Computed values

According to TASK, Nb substituting for In in InSiTe3 (P-31m) (1 in 6) has a calculated largest E_g near the Fermi energy of 0.600 eV and a calculated occupied-unoccupied gap of 0.000 eV.
At the HSE03 level, tetragonal Sn2Ni9W (P4/mmm) shows a DOS near E_F (about ±0.4 eV) of 0.599 states/eV per atom.
At the PBEsol level, hexagonal PdYAs (P63mc) shows a single-crystal elastic constant C33 of 130.2 GPa, a single-crystal elastic constant C44 of 49.59 GPa, a ν_H of 0.316, a longitudinal sound speed in the polycrystalline material of 4.755 km s⁻¹, a polycrystalline transverse sound velocity of 2.465 km s⁻¹ and a Debye temperature from elastic constants of 306.2 K.
According to r2SCAN, neutral Mg(Co) in cubic CoRuVMg (F-43m) (pure-element reservoirs, 32-atom supercell) has an E_f of 1.4 eV.
According to r2SCAN, Ti(V) in tetragonal VInCd2As4 (I-4) (on 1 of 4 sublattice sites) (remark: doubtful: it includes the strain energy of another functional's geometry) has a ΔE_sub of -0.7 eV.
At the HSE06 level, the (010) surface of Ga3NPAs (Imm2) (5.5 Å film) shows an electron affinity (EA) of 4.4 eV.
At the SCAN+rVV10 level, Ta(W) (site 1 of 2) in rhombohedral Ca3WO6 (tricalcium tungstate) (R-3) (on 1 of 4 sublattice sites) shows a calculated largest E_g near the Fermi energy of 3.811 eV and a calculated occupied-unoccupied gap of 0.000 eV. In the lab, undoped Ca3WO6 (P21/c) shows a band gap of 3.6 eV (powder, diffuse reflectance).
At the r2SCAN level, P substituting for Te in Cu2AlTeSe2 (Cm) (1 in 6) shows a DOS near E_F (about ±0.4 eV) of 0.568 states/eV per atom.
At the DSH level, Pt(Ti) in tausonite (strontium titanate) (on 1 of 8 sublattice sites) shows a calculated largest E_g near the Fermi energy of 4.247 eV and a calculated occupied-unoccupied gap of 4.247 eV. In experiments on undoped SrTiO3 (Pm-3m), the band gap is 3.2 eV (298 K).
At the PBEsol level, Cl(F) (4-fold site) in tetragonal NbNaRb2OF5 (I4mm) (on 1 of 20 sublattice sites) (remark: doubtful: the average over energy may be far from the value at the Fermi level itself, and can even change the other way) shows a DOS near E_F (about ±0.4 eV) of 0.289 states/eV per atom.
According to LDA, a two-dimensional (2D) nanosheet of monoclinic NiMnS4 (C2/m) (2 ML) has a DOS near E_F (about ±0.2 eV) of 0.472 states/eV per atom and a largest atomic spin magnetic moment of 2.552 μB.
At the PBEsol+DMFT level, the (100) surface of Mn2CoAl2B2 (Cmmm) (7.1 Å film) shows a largest paramagnetic-state d-shell local moment at long times of 3.098 μB and an instantaneous d-shell moment (maximum over sites) of 3.355 μB.
At the HSE06+D3(BJ) level, a neutral Te-on-In antisite (6-fold site) in In2Sb2SeTe5 (Cm) (30-atom cell) shows a DOS near E_F (about ±0.4 eV) of 0.221 states/eV per atom.
According to PBEsol, monoclinic Co5Cr (Pm) (remark: doubtful: it relaxed to a cell whose proportions differ from the given one's by over 8%) has a net spin moment of 0.7 Bohr magnetons per atom.
At the PBEsol level, the (010) monoclinic In3YLa2Te6 surface (C2/m) (d_slab = 20.0 Å) shows an electron affinity (EA) of 3.2 eV.
According to PBEsol, the (110) L21 InNi2Zr surface (d_slab = 8.8 Å) has a calculated bandgap energy of 0.0 eV.